DFT results

Formula & Symmetry & System & Method & Volume [Å³/atom] & expt. \\
\hline
PdPtNi2 & C2/m & biaxially strained by -3% in the (001) plane & EAM (force field) & 13 & - \\
GeSe & P63/mmc & - & rev-vdW-DF2 & 23 & GeSe (Pnma): volume 22.91 Å³/atom (diffraction) \\
Al4Ni2NbTa & Cm & pressurized to 10 GPa & RPBE & 14 & - \\
In2Zr3La3C2 & P-4m2 & - & MACE-MPA-0 (machine-learned potential) & 23 & - \\